Calculated properties

formula; symmetry; system; functional; remark; result; lab value
CsPbSn; I4̄2m; -; r2SCAN; -; formation energy -0.21 eV per atom; -
MgTa₂Mn; P4/mmm; -; r2SCAN; -; V/N 17.6 Å3/atom; -
Ta₂NbCo₉; P3̄m1; -; r2SCAN; -; "max. atomic moment 0.85 μ_B; saturation magnetization 0.45 T; Fermi-level spin polarization magnitude 91 %; energy of the lowest non-ferromagnetic order relative to the ferromagnetic state 14 meV per magnetic atom"; -
Mn₄GaGe; P2/m; -; r2SCAN; -; "modulus of elasticity in shear 48 GPa; modulus of elasticity 121 GPa"; -
vanadium sesquioxide; Pbcn; bands: r2scan, kelvin: 600; r²SCAN+DMFT on the frontier bands at 600 K, paramagnetic; -; lasting local magnetic moment from dynamical mean-field theory for the frontier bands 2 μ_B; -
CoPd₂CuGe₂(120) surface; Pmn2₁; spin polarisation off; r2SCAN; -; work function 4.84 eV; -
W₂Re₃C; P6̄m2; -; r2SCAN; -; V/N 13.6 Å3/atom; -
MgB12H9; C2/m; -; r2SCAN; -; "theoretical density 1.34 g/cm3; energy relative to the most stable decomposition products -13 meV/atom; E_coh 4.68 eV per atom"; -
Li2SrCr2Se5; P2/c; -; r2SCAN; the magnetic order is undecided; "max. atomic moment 3.00 μ_B; saturation magnetization 0.33 T; energy of the lowest non-ferromagnetic order relative to the ferromagnetic state 0.0 meV per magnetic atom"; -
Ta₄Mn₅CoAl₂; Amm2; -; r2SCAN; -; "max. atomic moment 2.55 μ_B; saturation magnetization 0.21 T; Fermi-level spin polarization magnitude 7 %; energy of the lowest non-ferromagnetic order relative to the ferromagnetic state -80 meV per magnetic atom"; -
HfRu₂Te₆; R3̄m; -; r²SCAN+rVV10; -; "theoretical density 7.70 g/cm3; energy relative to the most stable decomposition products 237 meV/atom; E_coh 4.26 eV per atom; total density of states (TDOS) at E_F 0.76 per eV per atom"; -
SnBi; Fm-3m; -; r²SCAN+rVV10; -; magnetization M 0.00 Bohr magnetons per atom; -
AuNbSe₄; P2/m; -; r²SCAN+rVV10; -; formation energy -0.47 eV per atom; -
marcasite iron ditelluride; -; -; r2SCAN; -; V/N 21.2 Å3/atom; volume = 21.44 Å³/atom (diffraction)
Zr₂SiSe₆; P2₁/m; -; r²SCAN+rVV10; -; "theoretical density 4.91 g/cm3; energy relative to the most stable decomposition products 81 meV/atom; E_coh 4.80 eV per atom"; -
LiLa₂V₃O₆(CO₃)₂; P1̄; -; r2SCAN; -; "theoretical density 4.80 g/cm3; energy relative to the most stable decomposition products 96 meV/atom; E_coh 6.27 eV per atom"; -